Crystal; Symmetry; System; Theory; Result; lab value
Mo4S5Se2Te; -; Sb substituting for Se (site 2 of 2) in a sheet, 1 in 8; HSEsol; "calculated largest E_g near the Fermi energy 1.248 eV; cell spin magnetic moment 1 μ_B; maximum spin magnetic moment on a single atom 0.234 μ_B"; -
(010) laurionite-type HPbOI surface; -; 4.2 Å thick; hybrid DFT (HSE06); valence band maximum below the vacuum level 5.89 eV; -
Ta2Mo5; I4/mmm; (001) surface, 11.1 Å film; DFT-PBEsol; work function 4.05 eV; -
Ba1 Ni1 O6 Sr1 U1; No. 216; -; DFT (r2SCAN); "isotropic shear modulus μ (Hill approximation) 56.80 GPa; VRH-averaged elastic modulus E 148.8 GPa; maximum zone-centre phonon frequency ω_max of the modelled cell 742.7 cm-1; maximum spin magnetic moment on a single atom 1.608 μ_B; Hill-averaged Poisson ratio 0.309; isotropic aggregate V_P 5.311 km/s"; -
Pb7 Ru1 Sn1; No. 174; -; r2SCAN+SOC; average DOS within approximately ±0.4 eV of the Fermi level 0.527 states/eV per atom; -
Y6C2PS3; C2/m; Si substituting for C, 1 in 6; DFT (r2SCAN); "unit cell dimension a 6.678 Å; cell length b 11.54 Å; c lattice constant 6.789 Å; mean distance between the dopant and its 6 nearest neighbours 2.754 Å; change in average atomic volume 2.563 %"; -
Al11 Cu5; No. 99; substitutional cadmium on the aluminum site (CdAl) (site 7 of 7), Cd doping level: 9.09%; AM05; average DOS within approximately ±0.4 eV of the Fermi level 0.342 states/eV per atom; -
BaCa2MgSi2O8; P-3; -; optPBE-vdW; volume 12.7 Å³ per atom; volume 12.38 Å³/atom (diffraction)